- wurtzite zinc sulfide, Ca on the Zn site (Ca_{Zn}), 1 out of 18: DD-RSH-CAM calculated widest gap near the Fermi level 4.178 eV, calculated gap between filled and empty levels 4.178 eV; vs expt.: undoped ZnS (2H, P63mc): band gap 3.91 eV (2 K, gap at Gamma)
- BSeS in P-1: r2SCAN+D3(BJ) calculated widest gap near the Fermi level 1.991 eV, calculated gap between filled and empty levels 1.991 eV
- In2Ga6Se7S, I substituting for Se (site 1 of 7) in a sheet, 1 in 14: HSE calculated widest gap near the Fermi level 1.802 eV, calculated gap between filled and empty levels 0.000 eV
- WMo₃Se₅Te₃ in Pm: HSE06+D3(BJ) calculated widest gap near the Fermi level 0.941 eV, calculated gap between filled and empty levels 0.941 eV
- Mg3ZnO4 in C2/c, neutral Mg vacancy (site 1 of 2), 32-atom cell: r2SCAN+D4 calculated widest gap near the Fermi level 4.077 eV, calculated gap between filled and empty levels 0.000 eV
- CdZn₄S₂Te₃ in Cm: WC calculated widest gap near the Fermi level 0.316 eV, calculated gap between filled and empty levels 0.316 eV
- Mo2S3Se in R3m, As substituting for Se (site 1 of 2), 1 in 6: HSE06+D3(BJ) (remark: doubtful: the run may have ended in a false, metastable or unconverged electronic or spin state) calculated widest gap near the Fermi level 0.557 eV, calculated gap between filled and empty levels 0.000 eV, net spin moment of the cell 0.500 μB, largest spin moment on one atom 0.137 μB; vs expt.: Mo2S3Se (alloy, P63/mmc): optical gap 1.79 eV (1 layer, photoluminescence)
- alpha-Ga2O3 in R-3c: r²SCAN calculated widest gap near the Fermi level 3.552 eV, calculated gap between filled and empty levels 3.552 eV; vs expt.: band gap 5.1 eV (α, corundum)
- Sc₂InAl₃N₆ in Pmm2, O on the N site (O_{N}) (next to 4 Al and 2 In), 1 out of 24: HSE calculated widest gap near the Fermi level 2.326 eV, calculated gap between filled and empty levels 0.000 eV
- Mg₂Si₂P₃As in C2, S on the P site (S_{P}) (site 1 of 2), 6.67% S-doped: r²SCAN calculated widest gap near the Fermi level 1.594 eV, calculated gap between filled and empty levels 0.000 eV
- monoclinic ZrO2 in P21/c, Lu substituting for Zr, 25% Lu: AM05 calculated widest gap near the Fermi level 3.605 eV, calculated gap between filled and empty levels 0.000 eV; vs expt.: undoped ZrO2 (P21/c): band gap 5.5 eV
- Lu2Ti2O7 in C2/m: r²SCAN calculated widest gap near the Fermi level 4.126 eV, calculated gap between filled and empty levels 4.126 eV
- YCuSe₂ in P3m1, neutral H at an interstitial site (Hᵢ), 36-atom supercell: HSE calculated widest gap near the Fermi level 1.174 eV, net spin moment of the cell 1 μB, largest spin moment on one atom 0.254 μB
- KFeFCl₂ in P4/mmm, Cs on the K site (Cs_{K}), 1 out of 6: HSE (remark: doubtful) calculated widest gap near the Fermi level 4.044 eV
- Mg₂Si (magnesium silicide) in Fm-3m: HISS calculated widest gap near the Fermi level 0.726 eV, calculated gap between filled and empty levels 0.726 eV; vs expt.: band gap 0.77 eV (cubic)
- In₇P₆As in Imm2, Ge on the In site (Ge_{In}) (site 3 of 4), 1 out of 14: AM05 calculated widest gap near the Fermi level 0.238 eV, calculated gap between filled and empty levels 0.000 eV